First-principles data

According to r2SCAN meta-GGA, Sr2AlGe (P21/m) has an average volume per atom of 30.9 Å³ per atom.

According to r2SCAN meta-GGA, In2Mg4Ac (No. 166) has an average volume per atom of 26.4 Å³ per atom.

At the r2SCAN+U level, GaFeAg2O4 (No. 164) shows an average volume per atom of 12.2 Å³ per atom.

According to r2SCAN meta-GGA, InIrZr (No. 189) has an average volume per atom of 18.9 Å³ per atom.

According to r2SCAN+rVV10, Ta2Rb3NCl10 (No. 139) has an average volume per atom of 28.1 Å³ per atom.

According to r2SCAN meta-GGA, AlZn7Ba2 (No. 115) has an average volume per atom of 22.1 Å³ per atom.

According to r2SCAN meta-GGA, NaAgTcCl6 (P-31c) has an average volume per atom of 23.9 Å³ per atom.

At the r2SCAN meta-GGA level, TiZrSc (No. 63) shows an average volume per atom of 21.9 Å³ per atom.

According to r2SCAN meta-GGA, AlPd6Ba2B (No. 166) has an average volume per atom of 19.6 Å³ per atom.

At the r2SCAN+U level, WCdLiF8 (No. 82) shows an average volume per atom of 11.9 Å³ per atom.

As measured, NaZn2Se2O7H (Pnma) has a volume of 12.97 Å³/atom (298 K, diffraction). At the r2SCAN meta-GGA level, NaZn2Se2O7H (No. 62) shows an average volume per atom of 12.9 Å³ per atom.

According to r2SCAN meta-GGA, In3ZnMg2 (No. 8) has an average volume per atom of 22.3 Å³ per atom.

At the r2SCAN meta-GGA level, AlPdFeHf (No. 216) shows an average volume per atom of 15.2 Å³ per atom.

According to r2SCAN+rVV10, PaI4 (C2/c) has an average volume per atom of 45.0 Å³ per atom.

At the r2SCAN meta-GGA level, Np2H4S (No. 166) shows an average volume per atom of 12.9 Å³ per atom.

At the r2SCAN meta-GGA level, Ti6ScGe4 (No. 166) shows an average volume per atom of 16.9 Å³ per atom.

At the r2SCAN meta-GGA level, ZnMgCa2 (No. 123) shows an average volume per atom of 27.7 Å³ per atom.

According to r2SCAN+U, KW6O22P2 (No. 6) has an average volume per atom of 13.8 Å³ per atom.

According to r2SCAN+rVV10, AgTl2K3I6 (No. 12) has an average volume per atom of 39.9 Å³ per atom.

At the r2SCAN meta-GGA level, Ru4TaY3 (No. 123) shows an average volume per atom of 18.4 Å³ per atom.

According to r2SCAN meta-GGA, Rh5Sc2B2P (No. 127) has an average volume per atom of 12.9 Å³ per atom.

At the r2SCAN+rVV10 level, C17H14N2O (No. 2) shows an average volume per atom of 9.3 Å³ per atom.

According to r2SCAN+rVV10, VPtSe5 (No. 63) has an average volume per atom of 21.4 Å³ per atom.

At the r2SCAN meta-GGA level, PdVTi (No. 129) shows an average volume per atom of 15.0 Å³ per atom.

According to r2SCAN meta-GGA, Li2PdS2O8 (No. 2) has an average volume per atom of 11.3 Å³ per atom.

According to r2SCAN+rVV10, ZrLa3Rb3Te8 (No. 166) has an average volume per atom of 41.5 Å³ per atom.

According to r2SCAN meta-GGA, Ti6P2O (C2/m) has an average volume per atom of 13.8 Å³ per atom.

At the r2SCAN+rVV10 level, InAu2CuTe4 (No. 121) shows an average volume per atom of 29.5 Å³ per atom.

According to r2SCAN meta-GGA, RhPSe (Pbca) has an average volume per atom of 16.8 Å³ per atom.

According to r2SCAN meta-GGA, Cu2Al3 (R-3m) has an average volume per atom of 13.9 Å³ per atom.

According to r2SCAN+rVV10, Np2Tl3LiTe6 (No. 12) has an average volume per atom of 33.8 Å³ per atom.

According to r2SCAN+rVV10, CuCaBaSb2 (No. 36) has an average volume per atom of 30.0 Å³ per atom.